triclinic Cl4SW (P-1, No. 2), at 1.5 GPa by r2SCAN+D3(BJ) (remark: without LO-TO splitting) → highest phonon wavenumber at q = 0 (without LO–TO splitting) 574 cm^-1
hexagonal rubidium scandium oxide (RbScO2) (P6_3/mmc, No. 194), at 3 GPa by DFT (LDA) → mean high-frequency relative permittivity 4.136, static refractive index n(0) averaged over directions 2.034, double refraction (n_e − n_o) -0.125
orthorhombic SeSr4Te3 (Cmmm, No. 65), on the lattice of Ba4SeTe3 by CAM-B3LYP → theoretical band gap 5.32 eV
monoclinic Cu2HgSe3SnTe (Cm, No. 8) by HISS → theoretical band gap 0.76 eV
orthorhombic AlB2GaN4 (Amm2, No. 38) by PET-OMAD-S (machine-learned potential) → lowest optical phonon frequency at Γ (imaginary shown as negative) 189.4 cm^-1, directionally averaged lattice thermal conductivity κ_L at 300 K 69.04 W/m·K, isotopically pure lattice thermal conductivity κ_pure at 300 K, averaged over x, y and z 73.20 W/m·K
monoclinic At2FY (Cm, No. 8) by rVV10 → frequency of the highest optical mode at Γ in the computed cell 256.8 cm^-1
cubic intermetallic Zr6CuSn (Pm-3, No. 200) by SG4 → N(E) within ~0.2 eV of E_F 0.650 states/eV per atom
Zn2SnSe2S2 (C2) by SG4 → enthalpy of formation -0.51 eV per atom
tetragonal calcium palladium gallium germanide (CaPdGa2Ge) (I4mm, No. 107) by DFT-PBEsol → incompressibility 79 GPa
tetragonal calcium lanthanum indium nitride (CaLa2InN) (P4/mmm, No. 123), on the lattice of SrLa2InN by DFT-r2SCAN (remark: doubtful) → direction-averaged ω_p 1.923 eV, ab-plane unscreened plasma frequency 1.948 eV, ħω_p,c 1.873 eV
trigonal As2C2HfZr3 (P3m1, No. 156) by HSEsol+SOC → theoretical band gap 0.00 eV
cubic CdTe, +3% uniaxial strain along [001] by Stillinger-Weber (force field) → volume per atom 34.8 Å³ per atom; vs lab value: unstrained CdTe (F-43m): volume 34.01 Å³/atom (diffraction)
cubic calcium scandium oxide (CaSc2O4) (Fd-3m, No. 227) by BLYP → volume per atom 14.0 Å³ per atom; vs lab value: CaSc2O4 (Pnma): volume 11.80 Å³/atom (diffraction)
ilmenite CdO3Sn (R-3, No. 148), +0.75% uniaxial strain along [11-20] by evGW0@r2SCAN → theoretical E_g (direct) 2.750 eV; vs lab value: unstrained CdO3Sn (ilmenite, R-3): band gap 3.07 eV
monoclinic AsN3Si2 (P2_1, No. 4) by DFT-r2SCAN → volume per atom 11.7 Å³ per atom
orthorhombic In4NSb3 (Amm2, No. 38) by DFT-r2SCAN → lowest optical phonon frequency at Γ (imaginary shown as negative) 30.65 cm^-1